Calculated properties

We ran DFT (r2SCAN) on ReO3 (P6322) and found that its r2SCAN plasma frequency is 3.36 eV, its electrical resistivity of a square nanowire 8 nm wide at room temperature (r2SCAN) is 41.0 μΩ·cm, its phonon-limited resistivity at 77 K from the Ziman formula (r2SCAN) is 1.34 μΩ·cm, its phonon-limited (1/ρ)(dρ/dT) at room temperature from r2SCAN is 0.51 % per K, its Drude relaxation time at room temperature is 24.6 fs and its ρ_max/ρ_min over crystal directions in r2SCAN is 1.27. In experiments on ReO3 (Pm-3m), the plasma energy is 5.5 eV. When tetragonal CeNiAsN (P4/nmm) is calculated with DFT (r2SCAN), the r2SCAN plasma frequency is 3.10 eV, the electrical resistivity of a square nanowire 8 nm wide at room temperature (r2SCAN) is 47.9 μΩ·cm, the phonon-limited resistivity at 77 K from the Ziman formula (r2SCAN) is 10.79 μΩ·cm, the temperature coefficient of the phonon-limited resistivity at room temperature is 0.36 % per K, the τ_Drude (300 K, r2SCAN) is 8.8 fs and the ρ_max/ρ_min over crystal directions in r2SCAN is 44.50.